[GFN1-xTB (tight binding)] HfTi3O8 [P-4m2], +2.25% shear strain between [110] and [001] (remark: doubtful: the cells may differ in a second way, such as a distortion that only some of them made, so their differences needn't come from the stated change): theoretical band gap = 1.88 eV
[r2SCAN meta-GGA] Pb3CdSe4 [C2/m], +1.5% biaxial strain parallel to (100): volume = 28.2 Å³ per atom
[DFT (PBEsol)] PbSi5C3Ge3 [P3m1]: energy of formation = 0.15 eV per atom
[DFT (PBE)] WMoN2 [Pmm2]: volume = 10.3 Å³ per atom
[DFT (PBEsol)] Ga4AsSb3 [P-43m]: lattice constant a = 6.002 Å, density = 5.524 g/cm³, mean distance to the nearest neighbour = 2.553 Å
[DFT-LDA] SrCaZr2O6 [Imm2] (remark: doubtful): hole mass (harmonic mean over directions) = 0.835 m_e
[optB88-vdW] 2H-WSe2 [P63/mmc], -2.4% uniaxial strain along [0001]: volume = 21.1 Å³ per atom [measured: unstrained WSe2 (P63/mmc): volume 20.15 Å³/atom (diffraction)]
[PET-OMat-S (machine-learned potential)] Ni2CoSn [Fm-3m]: energy of formation = 0.01 eV per atom
[DFT (PBEsol)] TaW2Mo3 [Pm], -0.75% uniaxial strain along [100]: theoretical band gap = 0.00 eV
[AM05] Hf5CN4 [I4/m]: density of states at the Fermi level = 0.238 states/eV per atom
[DFT (PBEsol)] RuIr2VO8 [Cmm2]: density of states within about 0.4 eV of the Fermi level = 0.518 states/eV per atom, spin polarisation near the Fermi level = 16.74 %, largest spin moment on one atom = 0.613 μB
[SevenNet-l3i5+D3(BJ) (machine-learned potential)] MgLaScO4 [I4mm]: volume = 12.3 Å³ per atom
[r2SCAN+D3(BJ)] Ca2LuTaO6 [P4/mmm]: lowest optical phonon at the zone centre (negative if imaginary) = -207.1 cm⁻¹
[PET-OMat-S (machine-learned potential)] PbGeSb2TeSe4 [Cm]: energy of formation = -0.25 eV per atom
[SevenNet-0 (machine-learned potential)] TaW3Mo3 [Cm]: shear modulus (Hill average) = 38.80 GPa, Young's modulus (Hill average) = 111.0 GPa
[GFN1-xTB (tight binding)] Ga3Al4PAs6 [Cm], +1% biaxial strain parallel to (100): energy relative to the unstrained cell = 1.725 meV/atom, mean in-plane stress, positive in tension = 1.213 GPa
[PET-MAD-S 1.6 (machine-learned potential)] defect chalcopyrite CdGa2Te4 [I-4]: volume = 32.7 Å³ per atom [measured: volume 31.32 Å³/atom (diffraction)]
[DFT (PBE)] o-HfO2 [Pca2_1], -3.6% biaxial strain parallel to (001): longest distance from Hf to its first shell of neighbours = 2.201 Å, strain normal to the (001) plane = 2.377 %
[DFT (PBE)] TaNbO5 [Pm], -1.5% axial strain in the [001] direction: lattice constant a = 3.881 Å, lattice constant b = 3.877 Å, lattice constant c = 6.736 Å, density = 5.978 g/cm³, mean distance to the nearest neighbour = 1.929 Å, shortest distance from Nb to its first shell of neighbours = 1.872 Å
[PET-MAD-S 1.6 (machine-learned potential)] TiSi2O6 [C2]: volume = 14.4 Å³ per atom
[DFT (PBEsol)] InB3N4 [P3m1] (remark: without LO-TO splitting): top optical phonon = 1184 cm⁻¹
[DFT (PBEsol)] BiTiO3 [Pm-3m], pressure: 2 GPa: volume = 11.9 Å³ per atom
[PBEsol+D3] Mg5S3Se2 [R3m]: hole mass (harmonic mean over directions) = 0.713 m_e
[DFT (PBEsol)] ZnO [P6_3mc]: volume = 11.9 Å³ per atom
[DFT (PBEsol)] CoAuCu2Sn4 [P2/m], -2% biaxial strain parallel to (001): volume = 18.4 Å³ per atom
[SevenNet-l3i5+D3(BJ) (machine-learned potential)] TaNbP2 [Imm2]: energy of formation = -1.05 eV per atom
[PET-OMat-S (machine-learned potential)] GaAlNAs [P3m1], +1.5% uniaxial strain along [0001]: energy relative to the unstrained cell = 1.368 meV/atom, uniaxial stress, positive in tension = 1.840 GPa
[PET-OMat-S (machine-learned potential)] Ni4SiV3 [Pm]: shear modulus (Hill average) = 50.40 GPa, Young's modulus (Hill average) = 138.9 GPa, Poisson's ratio (Hill average) = 0.379, longitudinal speed of sound in a polycrystal = 5.946 km/s, transverse speed of sound in a polycrystal = 2.629 km/s, elastic Debye temperature = 387.7 K
[DFT (PBE)] GaAlN2 [P4/mmm], -1% axial strain in the [001] direction: energy relative to the unstrained cell = 0.855 meV/atom, uniaxial stress, positive in tension = -2.681 GPa
[DFT-LDA] C, two-dimensional structure, in-plane uniaxial ε = +1%, ⊥ shortest lattice translation, other dimensions kept constant: ionization potential = 4.54 eV
[revPBE] Pb3SnS2Se2 [Pmmm], -1% uniaxial strain along [100]: energy relative to the unstrained cell = 0.528 meV/atom, uniaxial stress, positive in tension = -0.577 GPa
[DFT-LDA] Bi2S3, two-dimensional structure, ε_biax = +2% in plane (remark: without LO-TO splitting): top optical phonon = 286 cm⁻¹